With r2SCAN+rVV10, we obtain for HfSnS4 (P2/m) a V/N of 22.9 Å^3/atom.
With MACE-MPA-0 (machine-learned potential), we obtain for LaPb2TaO6 (R-3) (ordered, space group R-3, 64% unlike pairs) a V/N of 16.2 Å^3/atom.
Calculations on CoCu (Cmmm) (external pressure of 5 GPa) with vdW-DF-cx yield a theoretical energy gap of 0.00 eV.
With DFT-PBEsol, we obtain for Hg2SSe (P63mc) (remark: without LO-TO splitting) a highest phonon wavenumber at q = 0 (without LO–TO splitting) of 256 cm^-1.
With PBE+D3, we obtain for wurtzite GaN (P63mc) (biaxially strained by +3% in the (11-20) plane) (remark: without LO-TO splitting) a highest phonon wavenumber at q = 0 (without LO–TO splitting) of 619 cm^-1. Experimentally, unstrained GaN (P63mc) has a highest zone-centre phonon of 692 cm⁻¹ (300 K, inelastic x-ray scattering).
Calculations on Ca4BiAs (I4mm) (external pressure of 1.5 GPa) with PET-OMAD-S (machine-learned potential) yield a V/N of 28.1 Å^3/atom.
With DFT-r2SCAN, we obtain for Cd4Zn2S3Se3 (P-3m1) (remark: doubtful) a D(E) averaged from about 0.4 eV below to about 0.4 eV above E_F of 0.083 states/eV per atom.
With DFT-PBE, we obtain for B-phase VO2 (biaxially strained by +1.6% in the (001) plane) a V/N of 11.6 Å^3/atom. In experiments on unstrained VO2 (C2/m), the volume is 11.42 Å³/atom (diffraction).
Calculations on Al3PAsSb (Imm2) with PBE+D3 yield a hole effective mass (harmonic mean over directions) of 0.238 m_0.
With PET-MAD-S 1.6 (machine-learned potential), we obtain for TaWMo2N4 (Pmm2) a ΔE_f of -0.59 eV/atom.
Calculations on ZrSi3C4 (R3m) with GFN1-xTB (tight binding) yield a softest optical mode frequency at q = 0 (negative if unstable) of 68.27 cm^-1.
With PET-OMat-S+D3(BJ) (machine-learned potential), we obtain for Cu2GaAlTe4 (I-4) a bulk modulus K of 56 GPa.
With B3LYP, we obtain for O3-type NaCrS2 (-3% biaxial strain parallel to (0001), zero out-of-plane strain) a total magnetic moment per atom of 0.75 μB per atom.
Calculations on MnFe2 (P-3m1) (biaxially strained by -3% in the (0001) plane) with MEAM (force field) yield an energy relative to the unstrained structure of 20.80 meV per atom and a mean in-plane stress σ_∥ (positive = tensile) of -9.957 GPa.
Calculations on BaPbZr2O6 (P4mm) with r2SCAN0 yield a theoretical minimum direct energy gap of 5.851 eV.
Calculations on LuTaS4 (P-4m2) with SevenNet-0 (machine-learned potential) yield a softest optical mode frequency at q = 0 (negative if unstable) of 76.06 cm^-1.
Calculations on WTeMo2O12 (P4) with DFT-PBE (remark: doubtful) yield an electron band mass of 0.23 m_0.
Calculations on Al7As4Sb3 (R3m) with DFT-PBE yield a unit-cell edge length a of 4.204 angstrom, a c of 72.16 angstrom, a density of 3.852 g/cm^3, an average nearest-neighbour interatomic distance of 2.535 angstrom, a shortest Al nearest-neighbour distance of 2.486 angstrom and a maximum distance from Al to its first-shell neighbors of 2.684 angstrom.
With DFT-PBEsol, we obtain for Ag4Cu3In3 (Amm2) (external pressure of 10 GPa) a unit-cell edge length a of 4.562 angstrom, a cell length b of 2.848 angstrom, a c of 23.89 angstrom, a density of 10.35 g/cm^3, an average nearest-neighbour interatomic distance of 2.693 angstrom and a shortest In nearest-neighbour distance of 2.627 angstrom.
With rSCAN, we obtain for NaLaZr2O6 (Imm2) (+2% uniaxial strain along [010]) a theoretical energy gap of 4.35 eV.
With DFT-PBEsol, we obtain for HfTiS4 (P21/m) a V/N of 18.2 Å^3/atom.
Calculations on HfZrGe2O8 (I-4) with SevenNet-0+D3(BJ) (machine-learned potential) yield a bulk modulus K of 221 GPa.
With DFT-PBE, we obtain for RuRh (C2/m) (biaxially strained by +0.8% in the (100) plane) a V/N of 14.1 Å^3/atom.
Calculations on NbMo3C2N2 (P3m1) (+3.6% biaxial strain parallel to (0001), zero out-of-plane strain) with DFT-PBE yield a D(E) averaged from about 0.2 eV below to about 0.2 eV above E_F of 0.320 states/eV per atom, an energy relative to the unstrained structure of 58.73 meV per atom and a mean in-plane stress σ_∥ (positive = tensile) of 22.81 GPa.
With DFT-PBE, we obtain for HgZnSSe (R3m) (+1% biaxial strain in the (0001) plane) a strain component in the direction normal to (0001) of -0.709 %.
Calculations on SnSiGe2 (I-42d) (ε_[001] = -1%, uniaxial) with DFT-PBE yield an average transverse strain of 0.288 %.
Calculations on NiSeO3 (Pnma) with PBE+U yield a ΔE_f of -1.27 eV/atom. When NiSeO3 (phase not stated) is measured, the formation enthalpy is -135.6 kcal/mol, or -1.176 eV/atom (298 K).
With HSE06@PBE, we obtain for θ-Al2O3 (C2/m) a theoretical energy gap of 6.67 eV. When it is measured, the band gap is 7.4 eV (θ).
With PET-OMat-S (machine-learned potential), we obtain for BaCeNCl3 (Ima2) a softest optical mode frequency at q = 0 (negative if unstable) of -48.77 cm^-1.
Calculations on Zr2N2O (I4/mmm) with PET-MAD-S 1.6 (machine-learned potential) (remark: without LO-TO splitting) yield a highest phonon wavenumber at q = 0 (without LO–TO splitting) of 732 cm^-1.
With DFT-r2SCAN, we obtain for TaNbN2 (C2/m) a D(E) averaged from about 0.2 eV below to about 0.2 eV above E_F of 0.316 states/eV per atom.
Calculations on PdSi (P213) with DFT-PBEsol yield a D(E) averaged from about 0.2 eV below to about 0.2 eV above E_F of 0.316 states/eV per atom.